SnGeO4 (Cmmm), +1% biaxial strain in the (001) plane; PBEsol; strain energy per atom 2.056 meV per atom; half-trace of the in-plane stress tensor (compression negative) 3.262 GPa
K3Fe2CoF9 (P4/mmm); PBE+U; net magnetization 0.33 μB per atom
ZrWO5 (I4mm), under an applied pressure of 10 GPa; LDA; calculated bandgap energy 1.65 eV
CaPbZrTiO6 (Pm), +3% equibiaxial strain in (010); PBEsol (remark: doubtful); hole effective mass (harmonic mean over directions) 1.698 m₀
B20 CoSi (P213), +3.6% biaxial strain in the (001) plane; PBEsol; strain energy per atom 33.73 meV per atom; half-trace of the in-plane stress tensor (compression negative) 13.40 GPa
FePtPdNi (Pmmm), -2.4% equibiaxial strain in (001); LDA (VWN); net magnetization 1.14 μB per atom
cubic perovskite RbBiO3 (Pm-3m), with the lattice vectors of CsBiO3; PET-OMAD-S (machine-learned potential) (remark: without LO-TO splitting); top zone-centre optical mode 425 cm⁻¹
FePO4 (P6422); PBEsol (remark: not the ground state); largest atomic spin magnetic moment 3.955 μB; relative energy vs. the P3121 polymorph 11.93 meV per atom; vs observed: FePO4 (Pnma): ordered moment 4.15 μB (for Fe, at 2 K, by neutron diffraction, on a powder)
MnFePdNi9 (P4mm); PET-OMat-S (machine-learned potential); wavenumber of the lowest-lying optical phonon at the Brillouin zone centre (negative if imaginary) 102.1 cm⁻¹
InS, sheet, -1.5% biaxial strain in its plane; PBE0@PBE; calculated E_g (direct) 3.858 eV
AgBP2S6, two-dimensional structure, in-plane ε_xx = ε_yy = +0.75%; PBE0@PBE; electron affinity 3.85 eV
HfS2 (hafnium disulfide), two-dimensional structure, +1% uniaxial strain along the shortest lattice vector; LDA; calculated E_g (direct) 1.758 eV